DFT results

GeSi$_{3}$O$_{8}$ in P321, trigonal, P321 order with 12% unlike pairs; PBE+D3 (remark: doubtful: it includes the strain energy of another functional's geometry); E$_{f}$: -2.35 eV atom⁻¹
MnCo$_{2}$Ge in Fm-3m, cubic; r²SCAN; E$_{f}$: -0.31 eV atom⁻¹; vs measured: formation enthalpy = -126.4 kJ/mol, or -0.3275 eV/atom (powder, 298 K, high-temperature direct synthesis calorimetry)